ZrTh₂N₃Br₃ (space group Pmmn) by hybrid DFT (HSE06) → calculated electronic band gap 1.29 eV
TiK₄Se₄ (space group Pnma) by hybrid DFT (HSE06) → calculated electronic band gap 3.17 eV
ZnGeAsP (space group I212121), start: r²SCAN by GW (G₀W₀@r²SCAN) → calculated electronic band gap 1.66 eV
Si₁₂O₂₃ (space group P1) by an optimally tuned hybrid → calculated electronic band gap 9.54 eV
CuYCl₄ (space group I4₁/a) by hybrid DFT (HSE06) → calculated electronic band gap 3.91 eV
SrGeN₂ (space group R-3m) by HSE06 with spin-orbit coupling → calculated electronic band gap 2.14 eV
Ga₂RuLi (space group P4/mmm) by DFT (PBEsol) → calculated electronic band gap 0.00 eV
Na2SnSb2 (space group I-42d) by hybrid DFT (HSE06) → calculated electronic band gap 1.22 eV
AuCsS (space group Cmcm) by hybrid DFT (HSE06) → calculated electronic band gap 2.74 eV
Tl₅Mg₂Li (space group P4/mmm) by DFT (r2SCAN) → calculated electronic band gap 0.00 eV
CuIn2Si2As5 (space group P1) by hybrid DFT (HSE06) → calculated electronic band gap 1.05 eV
LiNbO₃ (LN) (space group Pnma) by hybrid DFT (HSE06) → calculated electronic band gap 3.98 eV; vs measured: LiNbO3 (R3c): optical gap 3.8 eV (optical absorption)
chalcopyrite CuGaS2 (space group I-42d) by HSE06+D3 → calculated electronic band gap 2.34 eV; vs measured: band gap 2.4 eV (chalcopyrite)
K3SbO3 (space group R3m) by hybrid DFT (HSE06) → calculated electronic band gap 2.41 eV
RuAsTe (space group P21/c) by G0W0 with spin-orbit coupling → calculated electronic band gap 1.36 eV
SnLi₂GeS₄ (space group I-42m) by G0W0 with spin-orbit coupling → calculated electronic band gap 2.52 eV
W₄Rb₂O₁₃ (space group P1) by hybrid DFT (HSE06) → calculated electronic band gap 3.19 eV
columbite-type magnesium metavanadate by hybrid DFT (HSE06) → calculated electronic band gap 3.55 eV
Li₃B₇O₁₂ (space group P-1) by hybrid DFT (HSE06) → calculated electronic band gap 7.46 eV
Sn6SiO8 (space group F-43m) by hybrid DFT (HSE06) → calculated electronic band gap 2.07 eV
HfBa₂Si₂O₈ (space group P4bm) by GW (G₀W₀@r²SCAN) → calculated electronic band gap 7.08 eV
LuLiCl₄ (space group P2/c) by hybrid DFT (HSE06) → calculated electronic band gap 6.23 eV
Zn₃SiAs₂Te₂ (space group C2) by r²SCAN+rVV10 → calculated electronic band gap 1.23 eV
InTeCl (indium telluride chloride) (space group Pnnm) by HSE06+D3 → calculated electronic band gap 2.62 eV
MoWS₄ (space group P-6m2) by GW (G₀W₀@r²SCAN) → calculated electronic band gap 1.36 eV; vs measured: MoWS4 (alloy, P63/mmc): band gap 1.4 eV (photoluminescence at ambient conditions)
LaF3 (space group P63/m) by DFT (r2SCAN) → calculated electronic band gap 7.33 eV; vs measured: LaF3 (P-3c1): optical gap 10.1 eV (295 K, synchrotron VUV absorption edge)
Ti₅C₃N₂ (space group R-3m) by DFT (r2SCAN) → calculated electronic band gap 0.00 eV
Sr4Bi3Te (space group Pm-3m) by DFT (r2SCAN) → calculated electronic band gap 0.00 eV
BaSr2NiO4 (space group Immm) by r²SCAN+U+rVV10 → calculated electronic band gap 2.62 eV
NaAuS₂O₈ (space group P2₁/c) by hybrid DFT (HSE06) → calculated electronic band gap 3.52 eV
NaCaScBr6 (space group P312) by hybrid DFT (HSE06) → calculated electronic band gap 4.52 eV
PbCdP2Se6 (space group P21) by r²SCANh → calculated electronic band gap 2.41 eV